First-principles data

Task: estimate the HSE06 result for trigonal Hf₆NO in #163 (remark: doubtful: it includes the strain energy of another functional's geometry).
Answer: energy of formation -1.20 eV per atom

Task: estimate the MACE-MPA-0 (machine-learned potential) result for tetragonal Ti₄RuPd in #123.
Answer: energy of formation -0.49 eV per atom

Q: What does PET-OMat-S (machine-learned potential) give for monoclinic Ag₄TeSeS₄ in #8?
A: The energy of formation is 0.01 eV per atom.

Task: estimate the HSE06 result for monoclinic Sr₃Ir₂Ga₄ in #12 (remark: doubtful: it includes the strain energy of another functional's geometry).
Answer: energy of formation -0.50 eV per atom

Task: estimate the LDA result for monoclinic Mg₂Sn₂GeO₈ in #12 (remark: doubtful: it includes the strain energy of another functional's geometry).
Answer: energy of formation -2.20 eV per atom

Task: estimate the PBEsol result for rhombohedral Sr₃SiN₃ in #148.
Answer: energy of formation -0.96 eV per atom

When SiO2 (cristobalite) is measured, the formation enthalpy is -909.5 kJ/mol (298 K, marked uncertain).
Q: What does r2SCAN give for moganite (SiO₂) (remark: doubtful: it includes the strain energy of another functional's geometry)?
A: The energy of formation is -3.05 eV per atom.

In the lab, As2Se3 (P21/c) shows a formation enthalpy of -85.9 kJ/mol, or -0.178 eV per atom (at 298 K, by fluorine combustion calorimetry).
Q: What does r2SCAN+D3(BJ) give for orthorhombic As₂Se₃ in #62?
A: The energy of formation is -0.10 eV per atom.